First-principles data

According to r2SCAN+U, Ga₂VO₄ in P4₁22 has a max. atomic moment of 2.16 μB, a magnetic polarization J of 0.00 T and an energy advantage of parallel spin alignment over the best alternative arrangement of -176 meV per magnetic atom.
According to LDA, Ni₃In in Pm3̄m (compare: mixture) has a DFT-LDA atomic volume of 12.06 Å3/atom, an E_form calculated within the LDA of -0.080 eV/atom and a maximum atomic moment m_max within the LDA of 0.19 μB. As measured, Ni3In (P63/mmc) has a formation enthalpy of -0.1216 eV/atom (298.15 K, experimental value quoted from Schmid).
At the r²SCAN level, Fe6Ga2B in P-62m shows a volume per atom of 11.6 Å3/atom.
According to r²SCAN, a (001)-oriented SiBCNH₃Cl₅ surface in P2₁/m has a surface energy σ of 0.04 J/m2.
At the r²SCAN level, Ni₇Si in Fm3̄m shows a volume per atom of 10.5 Å3/atom.
According to r²SCAN, a (110)-oriented V₃B₂ surface in P4/mbm has a surface energy σ of 4.08 J/m2.
According to r²SCAN, HoFe₂Al in Pmma (remark: 4f moments left out; the magnetic order is undecided) has a max. atomic moment of 2.47 μB, a magnetic polarization J of 0.72 T, an absolute value of the spin polarization at EF of 11 % and an energy advantage of parallel spin alignment over the best alternative arrangement of 3 meV per magnetic atom.
According to r2SCAN+rVV10, a (100)-oriented Y₂SeS₂ surface in Pnma has a surface energy σ of 0.76 J/m2.